DFT results

| Compound | Space group | Case | Functional | Remark | Result | measured |
|---|---|---|---|---|---|---|
| α-tin monosulfide | Pnma, No. 62 | - | rev-vdW-DF2 | - | atomic volume 24.6 Å³/atom | volume 24.31 Å³/atom (diffraction) |
| CsTlI3 | Pm-3m | - | GGA-PBE | - | theoretical density 4.806 g/cm³; average nearest-neighbor distance 3.402 angstrom; unit-cell edge length a 6.284 angstrom; average nearest-neighbor distance around I (CN = 2) 3.142 angstrom | - |
| ZrVTe8 | P422, No. 89 | - | GGA-PBEsol | - | atomic volume 28.3 Å³/atom | - |
| monoclinic sodium hydroxide(010) surface | - | 10.1 Å thick film | MS2 | doubtful: it includes the strain energy of another functional's geometry | surface energy σ 0.46 J/m² | - |
| wurtzite cadmium selenide(10-10) surface | P63mc, No. 186 | 7.6 Å thick film | GGA-PBEsol | - | conduction band minimum below the vacuum level 4.46 eV | CdSe (P63mc): electron affinity 4.95 eV (approximate value) |
| TiSnS3Se | P3m1, No. 156 | bromine on the selenium site (Br_Se), substituted fraction x = 1/4 | LDA | doubtful | net μ_spin per cell 0.000 Bohr magnetons; largest local magnetic moment (spin contribution) 0.000 Bohr magnetons | - |
| CoNi2Si6 | Immm, No. 71 | - | AM05 | - | theoretical bandgap energy 0.00 eV | - |
| Heusler LuCu2In(110) surface | - | 4.6 Å thick film | GGA-PBEsol | - | average nearest-neighbor distance 2.711 angstrom; distance between the top and bottom atomic planes of the slab 2.705 angstrom; smallest interatomic separation 2.695 angstrom | - |
| GeSi2N4 | Imma, No. 74 | neutral hydrogen interstitial (H_i), 28-atom cell, μi = μi(pure element) | PET-OMat-S+D3(BJ) (machine-learned potential) | - | formation energy 1.38 eV | - |
| Ga3Al2Sb5 | Imm2 | (100) surface, 8.7 Å film | GGA-PBE | - | conduction band minimum below the vacuum level 3.81 eV | - |
| InGa5N6 | P3m1 | O substituting for N (site 1 of 6), 1 in 18 | GGA-PBE | - | substitution energy -1.25 eV | - |
| boron nitride (BN) | - | atomically thin sheet | GGA-PBEsol | - | valence band maximum below the vacuum level 5.90 eV | - |
| ordered Si0.25Ge0.75O2 | P3, No. 143 | - | GGA-PBE | doubtful: the cell and its end members may not have kept one structure | ΔH_mix relative to SiO2 (P6322) and GeO2 (P6322) 7.237 meV/atom | - |
| bismuth antimonide (BiSb) | P21/m, No. 11 | (010) face, 11.2 Å thick film | GGA-PBE | - | average nearest-neighbor distance 2.914 angstrom; distance between the top and bottom atomic planes of the slab 8.961 angstrom; smallest interatomic separation 2.854 angstrom | - |
| rutile tin dioxide | P42/mnm, No. 136 | neutral tin monovacancy (V_Sn), tin-rich, 24 atoms/cell | r²SCAN | doubtful: it includes the strain energy of another functional's geometry | formation energy 13.14 eV | - |
| diamond cubic silicon(001) surface | Fd-3m, No. 227 | 5.4 Å layer with hydrogen surface passivation | GGA-PBE | doubtful: it includes the strain energy of another functional's geometry | E_surf with the bulk solid and H2 molecules as reference states 0.454 J/m² | - |